LiO2Cl (C2/c) by PBEsol+D3 → mean electron mass 0.67 electron masses
Rb₂Ra₂S₂O (Cm) by r²SCANh → energy of mixing from Rb2Ra2O3 and Rb2Ra2S3 in the C2/m structure 28.76 meV/atom
AlB₄N₅ (I4̄m2) by TM → energy of formation -1.1 eV per atom
CuScS₂ (I4̄2d) by WC → calculated smallest direct gap 1.329 eV [experimental value: CuScS2 (P3m1): smallest direct gap 2.3 eV (optical absorption)]
LiMg₂AlTe₄ (I4̄2m), at 1.5 GPa by DFT (PBEsol) → lowest optical phonon at the zone centre (negative if imaginary) 42.59 cm⁻¹, mean electronic relative permittivity 5.955, long-wavelength refractive index (mean over directions) 2.440, birefringence (extraordinary less ordinary index) 0.028
CdSiF₆ (R3̄) by GLLB-SC → calculated smallest direct gap 9.325 eV
ZnIrF6 (R-3) by MVS → largest spin moment on one atom 0.758 μB
SrMg₆Ga₂ (P4/mmm) by DFT (PBEsol) → elastic constant C33 53.91 GPa, elastic constant C44 31.54 GPa, Poisson's ratio (Hill average) 0.248, longitudinal speed of sound in a polycrystal 4.968 km/s, transverse speed of sound in a polycrystal 2.875 km/s, elastic Debye temperature 333.2 K
LuSbO₄ (P2/c) by PET-OMAD-S (machine-learned potential) → bulk modulus 108 GPa
ScPd₅As (P4/mmm) by HSE06 hybrid DFT → lowest optical phonon at the zone centre (negative if imaginary) 96.64 cm⁻¹
Hg₂MoWO₈ (C2) by DFT (PBEsol) → volume 14 Å³ per atom
Ga₂In₅As₂Sb₅ (R3m) by r2SCAN meta-GGA → lowest optical phonon at the zone centre (negative if imaginary) 22.64 cm⁻¹
Os2Se5 (C2/m) by TM → calculated band gap 0.0 eV
ordered Mg₀.₂₅Cd₀.₇₅S (P4̄3m), -2.4% biaxial strain in the (001) plane by DFT (PBEsol) → energy relative to the unstrained cell 4.410 meV/atom, mean in-plane stress, positive in tension -1.244 GPa
CoWF₆ (R3̄), on the lattice of MnWF6 by DFT-LDA → density of states within about 0.2 eV of the Fermi level 0.750 states/eV per atom, spin polarisation near the Fermi level -100 %, largest spin moment on one atom 2.338 μB
lithium zinc phosphide (P6₃mc) by PET-OMat-S (machine-learned potential) → volume 15 Å³ per atom [experimental value: LiZnP (F-43m): volume 16.08 Å³/atom (diffraction)]
La₂LuScO₆ (P6̄m2) by DFT (PBEsol) → elastic Debye temperature 339.9 K
LiY₂RuO₆ (P2₁/c) by DFT (PBEsol) (remark: not the ground state) → net moment 0.3 μB per atom
Cd₂Be₄S₅Se (R3m) by DFT (PBEsol) → hole mass (harmonic mean over directions) 0.698 m_e, shear modulus (Hill average) 36.66 GPa, Young's modulus (Hill average) 94.67 GPa, elastic constant C11 117.7 GPa, elastic constant C12 45.95 GPa
Li₃Ag₃Sb₂O₈ (R3) by r2SCAN meta-GGA → volume 13 Å³ per atom
CsCu3SSe (P3m1) by r²SCAN+SOC → energy of formation -0.6 eV per atom
ordered Ba₀.₅Ca₀.₅Se (P6₃/mmc), on the lattice of BaCaS2 by r2SCAN meta-GGA → mean distance to the nearest neighbour 2.965 Å, mean distance from the Se site to its 6 nearest neighbours 3.027 Å
Ti₃TaAl₄ (C2) by DFT (PBEsol) → lowest optical phonon at the zone centre (negative if imaginary) 104.0 cm⁻¹, electron-phonon coupling constant λ 0.640, electrons' mean free path at 300 K 1.895 nm
K₂Na₂STe (P4mm) by PET-OMat-S (machine-learned potential) → elastic constant C44 10.26 GPa, Poisson's ratio (Hill average) 0.263, longitudinal speed of sound in a polycrystal 3.637 km/s, transverse speed of sound in a polycrystal 2.062 km/s, elastic Debye temperature 216.9 K
Mg₇S₃Te₄ (Imm2) by MACE-MPA-0 (machine-learned potential) → shear modulus (Hill average) 16.34 GPa, Young's modulus (Hill average) 43.53 GPa, Poisson's ratio (Hill average) 0.332, longitudinal speed of sound in a polycrystal 4.550 km/s, transverse speed of sound in a polycrystal 2.281 km/s, elastic Debye temperature 247.0 K
zinc-blende Si₀.₅Ge₀.₅ (F4̄3m), at 1.5 GPa by r²SCANh → calculated band gap 1.2 eV [experimental value: Si0.5Ge0.5 (alloy, amorphous): optical gap 1.43 eV (film, hydrogenated a-Si,Ge:H, about 50 at.% Ge, magnetron sputtered, Tauc plot)]
BaHfN2 (P4/nmm) by r2SCAN meta-GGA (remark: without LO-TO splitting) → top optical phonon 717 cm⁻¹
BaAsF (Cmcm), +2% biaxial strain in the (001) plane by r2SCAN meta-GGA → longest distance from F to its first shell of neighbours 2.704 Å, strain normal to the (001) plane -0.688 %
LiVCoAl (F4̄3m), +1.2% biaxial strain in the (001) plane by B1WC → calculated band gap 0.9 eV
SnGe₅ (P4̄m2) by HSE06 hybrid DFT → volume 25 Å³ per atom
Co₅Al₄Sn (P4/mmm) by PBEsol+DMFT → calculated band gap 0.0 eV
LuCoPO (P4/nmm) by r²SCAN+rVV10 → net moment 0.1 μB per atom